We ran MACE-MPA-0 (machine-learned potential) on Mn2MgO3 (Immm) (remark: not the ground state) and found that its bulk elastic modulus is 155 GPa. When KNaAu2Te2 (Amm2) is calculated with HSE06, the calculated direct band gap is 2.672 eV and the hole effective mass (harmonic mean over directions) is 0.653 m_0. When Pt3S2Se4 (P3m1) is calculated with r2SCAN+rVV10, the cell parameter a is 3.668 angstrom, the c-axis length is 15.68 angstrom, the crystallographic density D_x is 8.770 g/cm³ and the average nearest-neighbor distance is 2.467 angstrom. When AgZr2Lu2 (I4/mmm) is calculated with HSE06, the D(E) averaged from about 0.2 eV below to about 0.2 eV above E_F is 1.133 states/eV per atom. When Au5Cu (P-62m) is calculated with r2SCAN, the D(E) averaged from about 0.2 eV below to about 0.2 eV above E_F is 0.284 states/eV per atom, the unscreened plasma energy averaged over polarisation directions is 8.265 eV, the basal-plane Drude plasma energy ħω_p is 8.299 eV, the c-axis Drude plasma frequency is 8.198 eV, the direction-averaged ρλ is 9.003 10⁻¹⁶ Ω m² and the (ρλ)_ab is 8.816 10⁻¹⁶ Ω m². When α-Si3N4 (P31c) (+6.75% shear strain between [0001] and [11-20]) is calculated with GW (G0W0 from r2SCAN), the calculated direct band gap is 6.420 eV. In experiments on unstrained Si3N4 (P31c), the optical gap is 5.6 eV (powder, diffuse reflectance edge). When InZnAgLa (F-43m) is calculated with MACE-MPA-0 (machine-learned potential), the modulus of rigidity (Hill average) is 23.43 GPa, the Young's modulus (Voigt–Reuss–Hill average) is 61.98 GPa, the stiffness matrix element C11 is 85.68 GPa, the stiffness matrix element C12 is 44.61 GPa, the stiffness matrix element C44 is 25.59 GPa and the Voigt-Reuss-Hill Poisson ratio ν_VRH is 0.323. When Ca5SeS3Te (Cm) is calculated with LMBJ (remark: doubtful), the average electron effective mass is 0.48 m_0.